Calculated properties

At the LDA level, CdNbF6 (space group Fm-3m) (remark: without LO-TO splitting) shows a highest Γ-point phonon frequency of 699 cm⁻¹.
According to r2SCAN, La<sub>2</sub>LuScGa<sub>4</sub> (space group P4/mmm) has a formation energy from the elements of -0.64 eV per atom.
According to r2SCAN+D3(BJ), C<sub>28</sub>H<sub>18</sub>N<sub>2</sub>O<sub>2</sub> (space group P2<sub>1</sub>/c) (at 1.5 gigapascals) has a lowest Γ-point phonon frequency excluding acoustic modes (imaginary reported as negative) of 25.79 cm⁻¹.
At the PET-OMat-S (machine-learned potential) level, Hf<sub>3</sub>Zr<sub>3</sub>GeSi<sub>2</sub> (space group P-62m) (in the unit cell of Hf<sub>3</sub>Ti<sub>3</sub>GeSi<sub>2</sub>) shows a bulk modulus B<sub>0</sub> of 198 GPa.
At the SOGGA level, CsMnFeCl<sub>6</sub> (space group P-31m) (remark: doubtful: it includes the strain energy of another functional's geometry) shows a formation energy from the elements of -1.13 eV per atom.
At the SOGGA level, Pb2Lu2O5 (space group P4/mmm) (on the lattice of Ba2Lu2O5) shows an elastic tensor component C<sub>44</sub> of 21.76 GPa.
According to optB88-vdW, infinite-layer SrCuO<sub>2</sub> (space group P4/mmm) (at 8 gigapascals) has a computed E<sub>gap</sub> of 0.00 eV. Measurements on SrCuO2 (phase not stated) at ambient pressure find an optical gap of 1.8 eV.
At the r2SCAN+D3(BJ) level, TlGaSTe (space group P3m1) ((0001) biaxial strain, ε = +3%) shows a density of states within about 0.2 eV of the Fermi energy of 0.060 states/eV per atom, a strain energy of 10.99 meV/atom and an average in-plane normal stress (+ tensile, − compressive) of 2.015 GPa.
At the r2SCAN level, Sc<sub>8</sub>Mn<sub>3</sub>SnN<sub>2</sub> (space group Amm2) shows a magnetization M of 0.59 μB/atom.
At the PBEsol+SOC level, CeIrAl4Ga2 (space group P4/mmm) (remark: doubtful: the average over energy may be far from the value at the Fermi level itself, and can even change the other way) shows a density of states within about 0.2 eV of the Fermi energy of 1.038 states/eV per atom.
According to HLE16, CuNbO<sub>3</sub> (space group P2<sub>1</sub>/c) ((001) biaxial strain, ε = -2%) has a computed E<sub>gap</sub> of 0.81 eV. As measured, unstrained CuNbO3 (C2/m) has an optical gap of 2.0 eV (at an unstated temperature).
According to LDA, CoGaGe (space group P4/nmm) (remark: doubtful) has a formation energy from the elements of -0.29 eV per atom.
According to PET-OMAD-S (machine-learned potential), RbNa2Cu3P2 (space group R-3m) has a lowest Γ-point phonon frequency excluding acoustic modes (imaginary reported as negative) of 89.60 cm⁻¹.
According to HISS, Nb<sub>2</sub>Ni (space group Fmmm) has a computed E<sub>gap</sub> of 0.00 eV.
According to HSE06, Hg2Mg3SSe4 (space group R3m) has a calculated density of 5.088 g cm⁻³, an average nearest-neighbor distance ⟨d<sub>NN</sub>⟩ of 2.564 angstrom, a unit-cell edge length a of 4.241 angstrom, a c lattice constant of 51.66 angstrom and an average Mg-site bond length (4 nearest neighbors) of 2.571 angstrom.
At the HSE12s level, HfPtGe (space group Pnma) (+1% biaxial strain in the (010) plane) shows a strain energy of 3.101 meV/atom and an average in-plane normal stress (+ tensile, − compressive) of 2.939 GPa.
According to vdW-DF3-opt1, Sc4ZrAg5 (space group P4/mmm) has a formation energy from the elements of -0.26 eV per atom.
At the PET-OMAD-S (machine-learned potential) level, Al3N2As (space group I-4m2) (+1.5% biaxial strain in the (001) plane) shows a lowest Γ-point phonon frequency excluding acoustic modes (imaginary reported as negative) of 144.7 cm⁻¹.
At the HSE06 level, Au<sub>3</sub>Mg (space group I4/mmm) (uniaxial [001] strain of +1%) shows a density of states within about 0.2 eV of the Fermi energy of 0.247 states/eV per atom, a mean carrier speed at the Fermi energy of 13.83 10⁵ m/s, a strain energy of 0.280 meV/atom and a uniaxial normal stress (compression negative) of 0.464 GPa.
At the optB88-vdW level, CrB2 (space group R-3m) (remark: doubtful: it includes the strain energy of another functional's geometry) shows a formation energy from the elements of -0.40 eV per atom. Measurements on CrB2 (P6/mmm) find a formation enthalpy of -119 kJ/mol (at 298 K, by solute-solvent drop calorimetry).
According to PET-OMAD-S (machine-learned potential), Sn3Si2 (space group R3m) (+0.8% uniaxial strain along [11-20]) has a strain energy of 0.330 meV/atom and a uniaxial normal stress (compression negative) of 0.490 GPa.
At the r2SCAN level, Na<sub>5</sub>CuO<sub>2</sub>Te (space group P4/mmm) ([100], [001] shear strain component = +3.6%) (remark: doubtful: the cell may not be fully relaxed) shows a computed E<sub>gap</sub> of 1.89 eV.
At the r2SCAN level, In<sub>5</sub>P<sub>3</sub>Sb<sub>2</sub> (space group Imm2) ((001) biaxial strain, ε = +4.5%) shows a unit-cell edge length a of 4.551 angstrom, a b lattice parameter of 22.86 angstrom, a c lattice constant of 5.815 angstrom, a calculated density of 4.999 g cm⁻³, an average nearest-neighbor distance ⟨d<sub>NN</sub>⟩ of 2.636 angstrom and a minimum first-shell distance around In of 2.590 angstrom.
According to HSE06, GeMg3O4 (space group R-3m) has a computed E<sub>gap</sub> of 2.63 eV.
According to MS2, Mn<sub>2</sub>P (space group I4/mcm) has a density of states within about 0.2 eV of the Fermi energy of 0.932 states/eV per atom.
At the LDA level, Y<sub>2</sub>Sb (space group P4/nmm) shows a computed E<sub>gap</sub> of 0.00 eV.
At the BEEF-vdW level, C<sub>22</sub>H<sub>10</sub>Cl<sub>4</sub>N<sub>2</sub> (space group P-1) (at 1.5 gigapascals) (remark: doubtful) shows a direction-averaged hole mass m<sub>h</sub> (harmonic mean) of 3.309 m_0.
According to DD-r2SCANH, Sr<sub>2</sub>AgO<sub>2</sub>Cl (space group R-3m) has a strong-absorption onset (α = 10 μm⁻¹) of 5.488 eV, a reflectance R at λ = 589 nm of 8.251 %, a refractive index n (λ = 589 nm) of 1.806, an extinction coefficient at 589 nm of 0.000, a refractive index n (λ = 193 nm) of 1.408 and an extinction coefficient at 193 nm of 0.733.
According to GFN1-xTB (tight binding), TaMo4Se10 (space group P1) (at 1.5 GPa) has a V/N of 18.9 Å³/atom.
At the HSE06 level, CaO8SrY4 (space group F-43m) (-2.4% (001) biaxial strain) shows a computed E<sub>gap</sub> of 5.57 eV.
According to HSE06, orthorhombic-I HfO2 (space group Pbca) (+4.5% shear strain between [001] and [010]) has a computed lowest direct band-gap energy E<sub>dir</sub> of 6.138 eV. Experiment gives unstrained HfO2 (monoclinic, P21/c) a smallest direct gap of 5.61 eV (powder, 300 K, diffuse reflectance).
At the M06 level, Cu3N (space group Pm-3m) (+5.4% shear strain between [001] and [110]) shows a computed E<sub>gap</sub> of 1.73 eV. Experimentally, unstrained Cu3N (Pm-3m) has a band gap of 1.75 eV.